Computed values

Task: estimate the PET-OMat-S (machine-learned potential) result for Pd3Zn8 (space group C2/m).
Answer: bulk modulus K 111 GPa

Q: What does MACE-MPA-0 (machine-learned potential) give for Y5TiZn6 (space group Immm)?
A: The bulk modulus K is 55 GPa.

Q: What does r²SCAN give for intermetallic AgInSn (space group F4̄3m, cubic)?
A: The bulk modulus K is 62 GPa.

Task: estimate the PET-MAD-S 1.6 (machine-learned potential) result for intermetallic CaMg₅AlGa (space group C2/c, monoclinic).
Answer: bulk modulus K 38 GPa

Q: What does SevenNet-0 (machine-learned potential) give for intermetallic Co₂Pd₅Ni₅ (space group C2/m, monoclinic)?
A: The bulk modulus K is 189 GPa.

Q: What does r²SCAN give for the neptunium chloride NpCl₃ (space group P6₃/m, hexagonal)?
A: The bulk modulus K is 39 GPa.

Q: What does PBEsol give for In₃NP₂ (space group P3m1, trigonal)?
A: The bulk modulus K is 77 GPa.

Task: estimate the PBEsol result for the yttrium rhodium hydride YRhH₆ (space group R3̄m, rhombohedral).
Answer: bulk modulus K 84 GPa

Q: What does LDA give for the lead aluminum niobium oxide Pb₂AlNbO₆ (space group Fm3̄m, cubic)?
A: The bulk modulus K is 200 GPa.

Q: What does PBEsol give for KLaI4 (space group P4/mmm)?
A: The bulk modulus K is 20 GPa.

Q: What does PET-OMat-S+D3(BJ) (machine-learned potential) give for Sr2TeI2 (space group P-3m1)?
A: The bulk modulus K is 18 GPa.

Q: What does PBEsol give for the calcium bismuth iodide Ca₂BiI (space group P4/mmm, tetragonal)?
A: The bulk modulus K is 32 GPa.

Q: What does HSE06 give for the barium niobium phosphide BaNbP₂ (space group R3̄m, rhombohedral)?
A: The bulk modulus K is 89 GPa.

Q: What does SevenNet-0 (machine-learned potential) give for CdHg₇S₅Se₃ (space group P3m1, trigonal)?
A: The bulk modulus K is 46 GPa.

Q: What does r²SCAN give for ScLiAlSn (space group Pmmm)?
A: The bulk modulus K is 66 GPa.

Q: What does LDA give for full-Heusler HfNi2Sn (space group Fm-3m)?
A: The bulk modulus K is 185 GPa.

Task: estimate the SevenNet-l3i5 (machine-learned potential) result for CdZn4SeTe4 (space group Cm).
Answer: bulk modulus K 43 GPa

Q: What does MACE-MPA-0 (machine-learned potential) give for the strontium indium germanide Sr₂In₆Ge (space group P3̄m1, trigonal)?
A: The bulk modulus K is 34 GPa.

Q: What does PET-OMat-S (machine-learned potential) give for the tin platinum telluride SnPtTe₄ (space group Imma, orthorhombic)?
A: The bulk modulus K is 26 GPa.

Task: estimate the EAM (force field) result for intermetallic Fe₇Co₂Al₃ (space group C2/m, monoclinic).
Answer: bulk modulus K 143 GPa

Task: estimate the PBEsol result for the copper aluminum indium oxide Cu₂AlInO₄ (space group R3̄m, rhombohedral).
Answer: bulk modulus K 152 GPa

Q: What does PET-OMat-S (machine-learned potential) give for Sn3Ge3Si2 (space group R3m)?
A: The bulk modulus K is 50 GPa.

Task: estimate the MACE-MPA-0 (machine-learned potential) result for Cs2Ca2PAs (space group P4mm) (on the lattice of Cs2Sr2PAs).
Answer: bulk modulus K 11 GPa

Task: estimate the PET-OMAD-S (machine-learned potential) result for CaScSb2 (space group I4/mmm).
Answer: bulk modulus K 40 GPa

Q: What does EAM (force field) give for intermetallic NiAu₄Cu₃ (space group Pmmm, orthorhombic) (remark: doubtful: it relaxed to a cell whose proportions differ from the given one's by over 8%)?
A: The bulk modulus K is 123 GPa.

Q: What does r²SCAN give for A15 Zr3Sn (space group Pm-3n)?
A: The bulk modulus K is 106 GPa.

Task: estimate the PET-MAD-S 1.6 (machine-learned potential) result for the tantalum vanadium boride Ta₄VB₆ (space group Cmmm, orthorhombic).
Answer: bulk modulus K 247 GPa

Task: estimate the PBEsol result for the yttrium carbide Y₂C (space group R3̄m, rhombohedral).
Answer: bulk modulus K 63 GPa

Q: What does r²SCAN give for the rubidium lutetium telluride RbLuTe₂ (space group P6₃/mmc, hexagonal)?
A: The bulk modulus K is 31 GPa.

Q: What does PBEsol give for intermetallic V₃NbMn₂ (space group P4/mmm, tetragonal)?
A: The bulk modulus K is 226 GPa.

Task: estimate the PBEsol result for B2 USb.
Answer: bulk modulus K 94 GPa
When it is measured, the bulk modulus is 84 GPa (8-coordinate, high-pressure phase).

Task: estimate the PBEsol result for the tantalum phosphide TaP (space group I4₁md, tetragonal).
Answer: bulk modulus K 220 GPa
As measured, it has a bulk modulus of 225 GPa (synchrotron XRD in a diamond anvil cell).